Simulation summary

compound & symmetry & case & method & remark & highest phonon wavenumber at q = 0 (without LO–TO splitting) [cm⁻¹] & lab value \\
\hline
AlGaN2 & P3m1 & biaxially strained by +1% in the (11-20) plane & GGA-PBEsol & without LO-TO splitting & 685 & - \\
GaB2As3 & Imm2 & biaxially strained by -0.5% in the (001) plane & GGA-PBE & without LO-TO splitting & 629 & - \\
AlInSb2 & P-4m2 & +2.4% axial strain in the [001] direction & PET-MAD-S 1.6+D3(BJ) (machine-learned potential) & without LO-TO splitting & 314 & - \\
Cd4SeTe3 & P3m1 & - & GGA-PBEsol & without LO-TO splitting & 183 & - \\
Al3SbAs2 & P3m1 & biaxially strained by -4.5% in the (0001) plane & MACE-MPA-0 (machine-learned potential) & without LO-TO splitting & 371 & - \\
Ga2SeS & P-6m2 & - & rev-vdW-DF2 & without LO-TO splitting & 335 & GaSe0.5S0.5 (alloy, layered hexagonal, P63/mmc): highest zone-centre phonon = 340 cm⁻¹ (Raman spectroscopy) \\
GaLiF4 & P-43m & - & GGA-PBE & without LO-TO splitting & 598 & - \\
In6SbAs2P3 & P31m & biaxially strained by +1% in the (0001) plane & GGA-PBE & without LO-TO splitting & 286 & - \\
Zr2CaSrO6 & P4/mmm & - & rigid-ion Morse (force field) & without LO-TO splitting & 950 & - \\
Al2CuNi & P3m1 & - & GGA-PBEsol & without LO-TO splitting & 365 & - \\
zincblende cupric oxide & - & - & GGA-PBEsol & without LO-TO splitting & 329 & CuO (monoclinic (tenorite), C2/c): highest zone-centre phonon = 625 cm⁻¹ (powder, 300 K, Raman spectroscopy) \\
quartz-type beryllium fluoride & P3121 & - & GGA-PBE & without LO-TO splitting & 840 & - \\